NaSbTe$_{2}$ in R-3m | DFT-PBEsol (remark: without LO-TO splitting) | highest Γ-point phonon frequency: 164 1/cm
In$_{5}$P$_{3}$As$_{2}$ in C2 | DD-RSH-CAM | theoretical bandgap energy: 0.91 eV [experimental value: In5P3As2 (alloy, F-43m): band gap = 0.93 eV (film, 4 K, photoluminescence)]
Mg$_{2}$RuInGa$_{2}$ in C2/m | DFT-HSE06 | formation energy per atom: -0.24 eV atom⁻¹
FrK$_{2}$TaO$_{4}$ in I-42m | PET-MAD-S 1.6 (machine-learned potential) | G$_{VRH}$: 9.86 GPa | VRH-averaged elastic modulus E: 27.15 GPa | C11: 71.88 GPa | C12: 23.57 GPa | C13: 28.16 GPa | C33: 39.57 GPa
MoIrPt in I4mm | DFT (LDA) | formation energy per atom: -0.29 eV atom⁻¹
Rb$_{2}$HfCl$_{2}$I$_{4}$ in C2/m, +1% uniaxial strain along [100], other dimensions held | DFT-PBEsol | strain energy: 0.250 meV atom⁻¹ | uniaxial normal stress (compression negative): 0.217 GPa
TlSrSCl in R3m | DFT (LDA) | theoretical bandgap energy: 2.45 eV
BaMn$_{2}$Sb$_{2}$ in I4/mmm, +2% uniaxial strain along [100] | DFT-r2SCAN (remark: not the ground state; doubtful) | cell volume per atom: 29.0 A^3/atom
La$_{3}$Zn$_{2}$Al in P4/mmm | DFT-r2SCAN | density of electronic states g(E) within roughly 0.2 eV on either side of the Fermi level: 0.998 states/eV per atom | polarization-averaged intraband plasma energy: 4.034 eV | free-carrier plasma energy in the ab plane: 3.870 eV | intraband plasma frequency ω$_{p}$ (E ∥ c): 4.343 eV | ⟨ρλ⟩ (orientational average): 13.49 10⁻¹⁶ Ω m² | in-plane ρ$_{0}$ × λ (⊥ c): 13.14 10⁻¹⁶ Ω m²
In$_{4}$GaP$_{2}$Sb$_{3}$ in R3m | DFT-PBEsol | cell volume per atom: 29.6 A^3/atom
Ga$_{2}$AlAs$_{3}$ in P-3m1, on the lattice of In2AlAs3 | DFT (LDA) | theoretical bandgap energy: 0.00 eV
LiSrBi in P4/nmm | DFT (LDA) | cell volume per atom: 27.5 A^3/atom
Mg$_{3}$Zn$_{3}$S$_{2}$Se$_{2}$Te$_{2}$ in C2 | DFT-PBEsol | low-frequency dielectric constant: 9.1
PdPbF$_{6}$ in R-3 | DFT-HSE06 (remark: doubtful: it relaxed to a cell whose proportions differ from the given one's by over 8%) | cell volume per atom: 18.3 A^3/atom
YTaN$_{2}$O in Ima2 | DFT-r2SCAN | directionally averaged hole effective mass (harmonic mean): 1.507 m₀ | G$_{VRH}$: 104.0 GPa | VRH-averaged elastic modulus E: 269.5 GPa | Hill-averaged Poisson ratio: 0.295 | longitudinal sound speed in the polycrystalline material: 6.521 km s⁻¹
CsMg$_{4}$P$_{3}$ in P4/mmm | DFT-HSE06 | theoretical direct gap E$_{g}$,dir: 2.088 eV
YScO$_{3}$ in Imma | GW (G₀W₀@r²SCAN) | theoretical direct gap E$_{g}$,dir: 5.622 eV
PdPtTe$_{10}$ in P-1 | DFT-HSE06 (remark: doubtful: the cells may differ in a second way, such as a distortion that only some of them made, so their differences needn't come from the stated change) | cell volume per atom: 29.5 A^3/atom
Sr$_{4}$ZnO$_{5}$ in I4 | DFT-r2SCAN | cell volume per atom: 15.9 A^3/atom
Nb4GeC2Sb in P-6m2 | PET-OMAD-S (machine-learned potential) | G$_{VRH}$: 84.89 GPa | VRH-averaged elastic modulus E: 219.3 GPa | C11: 265.6 GPa | C12: 117.9 GPa | C13: 137.8 GPa | C33: 263.5 GPa
PbCdSTe in P3m1 | vdW-DF3-opt2 | directionally averaged hole effective mass (harmonic mean): 0.402 m₀
Cs2AlCl5 in I4mm | DFT-PBEsol | G$_{VRH}$: 5.29 GPa | VRH-averaged elastic modulus E: 13.70 GPa | C11: 16.39 GPa | C12: 6.93 GPa | C13: 9.00 GPa
Ga$_{3}$Al$_{2}$N$_{3}$P$_{2}$ in R3m | PET-OMAD-S (machine-learned potential) | cell volume per atom: 14.3 A^3/atom
Ba2IrZnO6 in Fm-3m | DFT-r2SCAN (remark: not the ground state) | magnetization M: 0.30 μ_B/atom